Formula & Symmetry & System & measured & Method & Remark & Result \\
\hline
Cu2CdGeTe4 & I-42m & Zn substituting for Cu, 1 in 8 & - & HSE06 & - & calculated energy gap between occupied and unoccupied states 0.000 eV \\
Pd2AgSb & - & (110) film, about 9 Å thick (on the ordered crystal's own axes), with Cu for the outermost Ag & - & BLYP & doubtful & N(E) within ~0.2 eV of EF 0.502 states/eV per atom \\
GeO2 & Pna21 & (010) surface, 7.2 Å film & - & PBEsol & - & γ_surf 1.5 J m⁻² \\
Fe2Co2Ni & I4mm & (100) surface, 4.9 Å film & - & PBEsol & - & workfunction 4.5 eV \\
monoclinic V3PtN & C2/m & - & - & r2SCAN & - & minimum atomic pair distance r_min 1.958 Å \\
tetragonal BaAu2O2 & I41/amd & neutral Ba-site vacancy, 30-atom host supercell & - & HSE06 & - & calculated maximum gap around the Fermi energy 2.388 eV; calculated energy gap between occupied and unoccupied states 0.061 eV \\
ZnTiN2 & Pna21 & - & - & LDA & doubtful: it includes the strain energy of another functional's geometry & formation energy per atom -1.2 eV/atom \\
monoclinic Hf6TiC5N2 & Cm & neutral Hf-site vacancy (site 6 of 6), 42-atom host supercell & - & HSE06 & - & N(E) within ~0.4 eV of EF 0.111 states/eV per atom \\
orthorhombic Ga3AlBAs5 & Imm2 & - & - & HSE06 & - & calculated electronic band gap 1.3 eV \\
TiV2Ru & F-43m & - & - & HSE06 & doubtful: it includes the strain energy of another functional's geometry & formation energy per atom -0.3 eV/atom \\
orthorhombic BaO3 & Aea2 & - & - & TASK & - & calculated electronic band gap 3.9 eV \\
tetragonal Ta5GaSi2 & I4/mcm & neutral Ta-site vacancy (4-fold site), 32-atom host supercell & - & PBEsol & - & N(E) within ~0.4 eV of EF 0.414 states/eV per atom \\
tetragonal Cd2Hg2ZnSe5 & I-4m2 & - & - & HSE06 & - & unit cell dimension a 4.282 Å; c-axis lattice parameter 30.48 Å \\
avogadrite (KBF4) & Pnma & (100) surface, 4.3 Å film & - & HSE06 & - & calculated electronic band gap 9.5 eV \\
orthorhombic Ti2V4Co5Ir & Imm2 & - & - & HSE06 & - & calculated electronic band gap 0.0 eV \\
rhombohedral RbBrF2 & R-3m & - & - & r2SCAN+D3(BJ) & - & CBM effective mass 1.14 m₀ \\
orthorhombic BaPd2Al5 & Immm & neutral Ba-site vacancy, 32-atom cell, μi = μi(pure element) & - & MACE-MPA-0 (machine-learned potential) & - & formation enthalpy 3.0 eV \\
monoclinic CsCr5Se8 & C2/m & - & - & M06-2X & - & highest spin magnetic moment among all atomic sites 3.356 Bohr magnetons \\
La3Co & Pnma & (100) surface, 6.9 Å film & - & r2SCAN & - & average nearest-neighbor distance ⟨dNN⟩ 2.480 Å; distance between the top and bottom atomic planes of the slab 6.256 Å; minimum atomic pair distance r_min 2.149 Å \\
tetragonal Hf2Pd9Bi & P4/mmm & - & - & vdW-DF2 & - & N(E) within ~0.4 eV of EF 0.336 states/eV per atom \\
tetragonal RbNaMg2P2 & P4mm & neutral P-site vacancy (site 1 of 2), 24-atom host supercell & - & PBEsol & doubtful: the moment doesn't fit the electron count, so bands are partly filled on this k-mesh & total spin magnetic moment of the cell 0.653 Bohr magnetons; highest spin magnetic moment among all atomic sites 0.024 Bohr magnetons \\
Sr2PbO4-type dicadmium stannate & - & neutral Ti at an interstitial site, 28-atom host supercell & - & DD-r2SCANH & - & calculated maximum gap around the Fermi energy 1.185 eV \\
Ti4AlSb & - & (110)-oriented film, thickness ≈ 10 Å, indices referred to the ordered cell, Ta substituted for the outermost Ti & - & PBEsol & - & workfunction 3.7 eV \\
(0 1 0)-oriented monoclinic K2ThAu2Te4 surface & C2/m & thickness t = 9.1 Å & - & r2SCAN & - & γ_surf 0.5 J m⁻² \\
rhombohedral Ge7Si5C2 & R3m & P atom occupying a Ge lattice site (site 7 of 7), 4.76% P substitution & - & HSE06 & - & N(E) within ~0.4 eV of EF 0.084 states/eV per atom \\
monoclinic Y4Se5Te & C2/m & neutral F at an interstitial site, 30-atom cell, μi = μi(pure element) & - & r2SCAN & - & formation enthalpy -2.5 eV \\
(11-20)-oriented rhombohedral BaSrSbI surface & R3m & thickness t = 4.9 Å & - & MS1 & - & electron affinity χ 1.9 eV \\
monoclinic Cd3HgZn2Se6 & Cm & neutral Se-site vacancy (next to 2 Cd and 2 Zn), 36-atom cell, μi = μi(pure element) & - & PET-OMat-S+D3(BJ) (machine-learned potential) & - & formation enthalpy 2.6 eV \\
(1 0 0)-oriented tetragonal SrMg2PtGe surface & I4mm & thickness t = 8.8 Å & - & SG4 & - & N(E) within ~0.2 eV of EF 0.548 states/eV per atom \\
orthorhombic silicon(II) sulfide & Cmc21 & - & - & r2SCAN & - & calculated minimum direct band gap 0.369 eV \\
(1 0 0)-oriented tetragonal SmRuGe surface & P4/nmm & thickness t = 6.4 Å & - & PET-OMat-S (machine-learned potential) & - & γ_surf 1.3 J m⁻² \\
orthorhombic BiInSe3 & Pnma & - & BiInSe3 (alloy, R-3m): band gap = 0.85 eV (film, optical) & r2SCAN & - & calculated electronic band gap 1.5 eV \\